First-principles data

G0W0 with spin-orbit coupling run on orthorhombic Sr2Si (space group Pnma, No. 62) finished: calculated band gap = 0.94 eV
BSE on r²SCAN run on β-K2SO4-type Ba2SiO4 finished: linear dichroism of the O K edge = 1.70 Mb, depth of the O K edge's first peak under the conduction band by the Bethe-Salpeter equation = 0.7 eV
DD-RSH-CAM with spin-orbit coupling run on chalcopyrite ZnSnAs2 (space group I-42d, No. 122) finished: calculated band gap = 0.76 eV; vs lab value: band gap 0.73 eV (chalcopyrite, at Γ)
hybrid DFT (HSE06) run on Pt2 Rb1 Se3 (space group R-3m, No. 166) finished: lattice thermal conductivity along a at 300 K by the Boltzmann equation in HSE06 = 2.99 W/(m K), lattice thermal conductivity along b at 300 K by the Boltzmann equation in HSE06 = 2.99 W/(m K), lattice thermal conductivity along c at 300 K by the Boltzmann equation in HSE06 = 0.35 W/(m K), free path beyond which half of the heat is carried at 300 K by the Boltzmann equation in HSE06 = 14.0 nm, mean lattice thermal conductivity with one isotope of each element at 300 K by the Boltzmann equation in HSE06 = 2.21 W/(m K), share of the heat-carrying phonons' scattering that is by four-phonon collisions at 300 K by the Boltzmann equation in HSE06 = 13.9 %
DFT (r2SCAN) run on Hf2 N3 Y2 (space group R-3m, No. 166) finished: volume = 15.0 Å³/atom
r²SCAN+rVV10 run on ScInSe3 (space group Cmc21) finished: shear modulus = 16 GPa, Young's modulus = 42 GPa
r²SCAN+rVV10 run on Al3 Au1 Nb2(11-22) (space group P63/mmc, No. 194) finished: surface energy = 2.34 J/m2
Boltzmann equation in the hybrid HSE06 run on Co1 Nb1 Sn1 (space group F-43m, No. 216), temperature: 300 finished: mean lattice thermal conductivity at 300 K by the Boltzmann equation in HSE06 = 23.90 W/(m K), lattice thermal conductivity in its worst direction at 300 K by the Boltzmann equation in HSE06 = 23.90 W/(m K), ratio of the best direction's lattice thermal conductivity to the worst's at 300 K by the Boltzmann equation in HSE06 = 1.00, mean width of the phonons, as a share of their frequency, at 300 K by the Boltzmann equation in HSE06 = 0.57 %, share of the lattice thermal conductivity that is tunnelling between modes at 300 K by the Boltzmann equation in HSE06 = 0.56 %; vs lab value: thermal conductivity 10.8 W/(m K) (polycrystal, 95% dense, 295 K, less the electrons' part, laser flash)
DFT (r2SCAN) run on Ba3 P4 Zn2 (space group C2/m, No. 12) (remark: without scattering by electrons) finished: lattice thermal conductivity along a at 300 K by the Boltzmann equation in r2SCAN = 1.90 W/(m K), lattice thermal conductivity along b at 300 K by the Boltzmann equation in r2SCAN = 2.46 W/(m K), lattice thermal conductivity along c at 300 K by the Boltzmann equation in r2SCAN = 1.73 W/(m K), mean lattice thermal conductivity with one isotope of each element at 300 K by the Boltzmann equation in r2SCAN = 2.07 W/(m K), lattice thermal conductivity in its best direction at 300 K by the Boltzmann equation in r2SCAN = 2.46 W/(m K)
r²SCAN, for the best-conducting or the mean polarisation run on Ni2 O3 (space group R-3c, No. 167) (remark: above a zero of ε1 at 1.50 eV that is too damped to count) finished: energy of the lowest plasmon for the best-conducting or the mean polarisation = 8.09 eV
r²SCAN+rVV10 run on Ag1 Al1 Cl4(001) (space group I-4, No. 82) finished: surface energy = 0.22 J/m2
hybrid DFT (HSE06) run on Ca2 O8 V3 (space group C2/m, No. 12) finished: free path beyond which half of the heat is carried at 300 K by the Boltzmann equation in HSE06 = 26.8 nm, share of the heat-carrying phonons' scattering that is by four-phonon collisions at 300 K by the Boltzmann equation in HSE06 = 5.5 %